- ordered Mg0.25Zn0.75O (#9), -1% (001) biaxial strain: HSE06@PBE computed lowest direct band-gap energy E_dir 3.157 eV [experiment: Mg0.25Zn0.75O (alloy, P63mc): band gap 3.83 eV (film, optical absorption)]
- Bi2Mn3Zr3 (#155), AFM, alternating (0001) planes: AM05 density of states within about 0.4 eV of the Fermi energy 1.069 states/eV per atom, highest spin magnetic moment among all atomic sites 2.804 μ_B
- ordered W0.5Mo0.5Se2 (#164): rev-vdW-DF2 ρ 8.004 g cm⁻³, mean nearest-neighbor separation 2.540 Å, lattice parameter a 3.302 Å, lattice parameter c 26.18 Å, average Se-site bond length (3 nearest neighbors) 2.540 Å
- TaW2 (Fmmm), +0.75% biaxial strain in the (001) plane: EAM (force field) lowest optical-branch frequency at the BZ center (negative for an imaginary mode) 87.60 1/cm
- ordered Sc0.5In0.5N (#164): PET-MAD-S 1.6 (machine-learned potential) vt (polycrystal) 4.403 km s⁻¹, elastic Debye temperature θD 636.1 K
- Mo2Ta3C5 (#71), +1% (100) biaxial strain: PBE maximum first-shell bond length around tantalum 2.241 Å, out-of-plane strain normal to (100) -0.611 %
- ordered KCl0.5Br0.5 (#166): WC computed lowest direct band-gap energy E_dir 4.706 eV
- GaIn3TeSe3 (#156), +1.2% (0001) biaxial strain: PBE+D3(BJ) out-of-plane strain normal to (0001) -0.914 %
- Bi2Te (#129), at 1 GPa: PBE+D3(BJ) density of states within about 0.2 eV of the Fermi energy 0.581 states/eV per atom
- Rb3NbO8 (I-42m), -1.5% biaxial strain in the (100) plane: revTPSS (remark: doubtful) hole effective mass (harmonic mean over directions) 4.256 mₑ
- SnGeSSe (#6): rev-vdW-DF2 mean atomic volume 24.1 Å3/atom
- MoCrO6 (#123): PBEsol mean atomic volume 12.6 Å3/atom